DFT results

Ta2VN3 (space group P3, no. 143) by MACE-MPA-0 (machine-learned potential) → bulk modulus B 283 GPa
manganite (HMnO2) by PBEsol (remark: not the ground state) → length of lattice vector a 5.252 Å, cell parameter along the b axis 5.125 Å, lattice constant c 5.258 Å, mass density 4.476 g cm⁻³, average nearest-neighbour interatomic distance 1.377 Å, interaxial angle β in the conventional cell 112.8 deg [measured: a = 5.3, b = 5.278, c = 5.307 Å (on the paper's own axes), density 4.3 g/cm³ (manganite, specific gravity)]
SbB3N4 (space group C2/m) by rev-vdW-DF2 → DOS within ~0.4 eV of E_F 0.096 states/eV per atom
ordered Ge0.25Si0.75C (space group P3m1, no. 156), uniaxial strain ε = -1.5% along [0001] by GLLB-SC → directional harmonic mean hole mass ⟨1/m_h*⟩⁻¹ 0.521 m_0
beta-MoSi2 (space group P6222) by AM05 → volume per atom 13 Å3/atom [measured: MoSi2 (I4/mmm): volume 13.42 Å³/atom (diffraction)]
Ta4WMo3N8 (space group C2/m, no. 12), (010) biaxial strain, ε = +2.25% by r²SCAN (remark: doubtful) → ΔE vs. the undeformed cell 21.71 meV atom⁻¹
Ga2Al2SiO8 (space group C2/m, no. 12), (001) in-plane biaxial strain of +1.6%, no out-of-plane cell relaxation by PBE → ΔE vs. the undeformed cell 6.263 meV atom⁻¹, mean in-plane stress (negative in compression) 6.334 GPa
Tl6SiGeF14 (space group Cmmm, no. 65), at a pressure of 1.5 GPa by r²SCAN → electron band mass 0.49 m_0